First-principles data

In experiments on unstrained GaInO3 (P63/mmc), the volume is 11.42 Å³/atom (diffraction). We ran GGA-PBE on hexagonal GaInO₃ (uniaxial strain ε = +1% along [0001]) and found that its average volume per atom is 12.2 Å³ per atom.

We ran LDA on Hf₄MoSi₆Ta₅ in P3 (remark: doubtful: the average over energy may be far from the value at the Fermi level itself, and can even change the other way) and found that its density of states within about 0.4 eV of the Fermi energy is 0.667 states/eV per atom.

We ran LDA on GaInSeTe in P3m1 (remark: doubtful: it includes the strain energy of another functional's geometry) and found that its formation energy is -0.35 eV per atom.

We ran PBE+D3(BJ) on AlB₃N₄ in Pmm2 (external pressure of 2 GPa) and found that its cell length a is 2.631 Å, its unit-cell edge length b is 6.321 Å, its lattice parameter c is 4.697 Å, its ρ is 2.454 g cm⁻³, its mean nearest-neighbor separation is 1.496 Å and its shortest bond length from B to its first coordination sphere is 1.363 Å.

When AlAs₂Ga in P-4m2 (same cell size and shape as AlGaP₂) is calculated with GGA-PBE, the lowest ω_opt(Γ) (< 0 if imaginary) is 62.66 1/cm.

We ran GGA-PBE on CoNi₂Sn in F-43m (remark: not the ground state) and found that its density of states within about 0.2 eV of the Fermi energy is 1.437 states/eV per atom, its average Fermi velocity is 2.103 10⁵ m/s, its spin polarization near the Fermi level is -58.23 % and its largest single-site spin moment (m_max) is 1.006 μ_B.

When SSeSnZn in P3m1 is calculated with revPBE, the calculated electronic band gap is 0.73 eV.

When Si₂Sn in P3m1 is calculated with GGA-PBE, the average volume per atom is 25.2 Å³ per atom.